Simulation summary

formula, symmetry, case, measured, theory, remark, volume [Å³/atom]
Nb₂LiNaO₆, "R3, #146", -, -, DFT (PBE), -, 12.4
ordered In₀.₅Ga₀.₅As, "Aem2, #39", -, -, DFT-LDA, -, 24.8
TiCrN₂, "P4/mmm, #123", -3% uniaxial strain along [001], -, PET-OMat-S (machine-learned potential), -, 9.1
C40 tungsten silicide, -, -, WSi2 (I4/mmm): volume = 13.48 Å³/atom (diffraction), DFT (PBE), -, 13.6
BaCaSb4, Pm, -, -, DFT (PBEsol), -, 30.6
BiYCaBaO₆, "F-43m, #216", -, -, DFT (PBE), -, 15.9
Ba3TiO5, I4/mcm, -, -, rigid-ion Morse (force field), -, 18.0
Ni4GeSi3, P21, -, -, DFT (PBE), -, 12.0
Zn₃SSe₂, "Cmc2₁, #36", -3% biaxial strain in the (100) plane, -, DFT (r2SCAN), -, 20.9
CrBaSb₂, "I4/mmm, #139", -, -, PET-OMat-S (machine-learned potential), not the ground state, 31.2
Sn₃Cu₂Au, "P-3m1, #164", -, -, PW91, -, 20.8
Hg₈SSe₄Te₃, "P3m1, #156", -, -, Stillinger-Weber (force field), -, 29.7
Mo₂WNb, "P2/m, #10", +2% biaxial strain in the (001) plane, -, PET-OMat-S (machine-learned potential), -, 16.8
B4As3Sb, Cm, -3% biaxial strain in the (001) plane, -, DFT (PBEsol), -, 14.0
SnZnO₂, "Pmm2, #25", at 4 GPa, -, PBE+D3(BJ), -, 14.6
ordered Hf₀.₂₅Ti₀.₇₅O₂, "C2/m, #12", -, -, DFT (PBEsol), -, 10.9
Hf₂ScLaO₇, "C2, #5", +1.6% uniaxial strain along [010], -, CHGNet 0.3.0 (machine-learned potential), -, 16.5
Fe2HfO4, Fd-3m, -, -, DFT (PBE), -, 12.1
Zn₄SiGe₃N₈, "P1, #1", -, -, DFT (r2SCAN), -, 11.7
ordered W₀.₅Mo₀.₅O₃, "P2₁, #4", -3% uniaxial strain along [010], -, PET-OMAD-S (machine-learned potential), -, 13.6
Al₃RhRu₄Ti₂, "P4mm, #99", -2.25% biaxial strain in the (110) plane, -, PET-OMAD-S (machine-learned potential), -, 13.2
ordered Sc₀.₅In₀.₅N, "R-3m, #166", -, -, DFT (PBE), -, 12.3
BiLiNF, "R3m, #160", -, -, PBE+D3(BJ), -, 14.4
LaBaLiTeO₆, "F-43m, #216", -, -, DFT (r2SCAN), -, 12.8
Zn₂MgO₃, "Cm, #8", +1% biaxial strain in the (010) plane, -, MACE-MPA-0+D3(BJ) (machine-learned potential), -, 12.2
FeCo3S8, R-3, +2% biaxial strain in the (0001) plane, -, DFT (PBE), -, 14.0
fluorite magnesium difluoride, -, -, MgF2 (P42/mnm): volume = 10.73 Å³/atom (diffraction), vdW-DF-cx, -, 10.4
ordered Hf₀.₇₅Zr₀.₂₅O₂, "Pmm2, #25", +0.5% uniaxial strain along [001], -, PET-MAD-S 1.6 (machine-learned potential), -, 11.2
Mg₃SeTe₂, "P3m1, #156", -, -, r2SCAN+D3(BJ), -, 30.6
brookite titanium(IV) oxide, "Pbca, #61", +1.5% biaxial strain in the (100) plane, unstrained TiO2 (Pbca): volume = 10.72 Å³/atom (diffraction), GFN1-xTB (tight binding), -, 9.8
Sn5Ge5Si2, Cm, -, -, GFN1-xTB (tight binding), -, 27.0
Al4TiC4, P-3m1, +3% uniaxial strain along [1-100], -, DFT (PBE), -, 11.4